{"formula": "CuInSi2As4", "sg": "P-42m", "xc": "HSE06 hybrid DFT", "E_form [eV per atom]": -0.1}
{"formula": "PtSbSe", "sg": "R3, #146", "xc": "r2SCAN meta-GGA", "E_form [eV per atom]": -0.5}
{"formula": "PdTl", "sg": "P6₃/mmc, #194", "xc": "r2SCAN meta-GGA", "E_form [eV per atom]": -0.2}
{"formula": "TaNS", "sg": "Pmmn, #59", "xc": "r2SCAN+D4", "E_form [eV per atom]": -1.2}
{"formula": "ordered ScTeI₀.₅Cl₀.₅", "sg": "P2₁/m, #11", "xc": "r2SCAN+D4", "E_form [eV per atom]": -1.6}
{"formula": "Li3AgNb4O12", "sg": "R3", "xc": "r2SCAN+rVV10", "E_form [eV per atom]": -2.6}
{"formula": "WBeB", "sg": "I4₁md, #109", "xc": "r2SCAN meta-GGA", "E_form [eV per atom]": -0.3}
{"formula": "LiMgHg₅", "sg": "P4/mmm, #123", "xc": "GGA-PBEsol", "E_form [eV per atom]": -0.2}
{"formula": "Ca₂Al₃O₆", "sg": "I-43m, #217", "xc": "r2SCAN meta-GGA", "E_form [eV per atom]": -3.2}
{"formula": "Bi₂InS₄", "sg": "R-3m, #166", "xc": "r2SCAN meta-GGA", "E_form [eV per atom]": -0.4}
{"formula": "ordered CaGa₀.₅Al₀.₅Si", "sg": "Imm2, #44", "xc": "r2SCAN+rVV10", "E_form [eV per atom]": -0.5}
{"formula": "MgRhH", "sg": "Pmma, #51", "xc": "r2SCAN meta-GGA", "E_form [eV per atom]": -0.5}
{"formula": "ThTe2Br2", "sg": "P-1", "xc": "rev-vdW-DF2", "E_form [eV per atom]": -1.2}
{"formula": "K₂Th₂P₃F", "sg": "P-6m2, #187", "xc": "r2SCAN meta-GGA", "E_form [eV per atom]": -1.7}
{"formula": "Sr₃Cu₂O₄Br₂", "sg": "I4/mmm, #139", "xc": "rev-vdW-DF2", "E_form [eV per atom]": -2.0}
{"formula": "CuSbS2", "sg": "Cmc21", "observed": "CuSbS2 (Pnma): formation enthalpy -126.9 kJ/mol (powder, 298 K, EMF with a Cu+ solid electrolyte)", "xc": "r2SCAN meta-GGA", "E_form [eV per atom]": -0.3}
{"formula": "TlSn₂Te₃", "sg": "P-3m1, #164", "xc": "r2SCAN+rVV10", "E_form [eV per atom]": -0.3}
{"formula": "Cs2LiTl2Cl5", "sg": "I-4m2", "xc": "r2SCAN+rVV10", "E_form [eV per atom]": -1.8}
{"formula": "YZrN₂", "sg": "P4/mmm, #123", "xc": "r2SCAN meta-GGA", "E_form [eV per atom]": -1.9}
{"formula": "Lu2BiSbO6", "sg": "R3", "xc": "r2SCAN+D4", "E_form [eV per atom]": -2.6}
{"formula": "Ti2Ga3", "sg": "P4/m", "xc": "r2SCAN meta-GGA", "E_form [eV per atom]": -0.5}
{"formula": "LuSeF", "sg": "Cmcm, #63", "xc": "r2SCAN+D4", "E_form [eV per atom]": -3.1}
{"formula": "IrTeI", "sg": "C2/m, #12", "xc": "vdW-DF3-opt2", "E_form [eV per atom]": -0.1}
{"formula": "CsClF₂", "sg": "Pnma, #62", "xc": "HSE06 hybrid DFT", "E_form [eV per atom]": -1.7}
{"formula": "LiCo2O4", "sg": "P2/m", "xc": "r2SCAN meta-GGA", "E_form [eV per atom]": -1.5}
{"formula": "BaCu₂P₂", "sg": "I4/mmm, #139", "xc": "r2SCAN+rVV10", "E_form [eV per atom]": -0.7}
{"formula": "PbY2Te4", "sg": "P2/m", "xc": "r2SCAN+rVV10", "E_form [eV per atom]": -1.3}
{"formula": "Sn4Sb5Te3", "sg": "P3m1", "case": "no spin", "xc": "r2SCAN+rVV10", "E_form [eV per atom]": -0.1}
{"formula": "Ba₃SrPb₃Si", "sg": "Imm2, #44", "xc": "r2SCAN meta-GGA", "E_form [eV per atom]": -0.7}
{"formula": "Cs2TeO3", "sg": "P-3", "xc": "r2SCAN+rVV10", "E_form [eV per atom]": -1.7}
{"formula": "ScNbP₂", "sg": "P6₃/mmc, #194", "xc": "r2SCAN meta-GGA", "E_form [eV per atom]": -1.3}
{"formula": "Cs2ZrH4F2", "sg": "I4/mmm", "xc": "r2SCAN+rVV10", "E_form [eV per atom]": -1.3}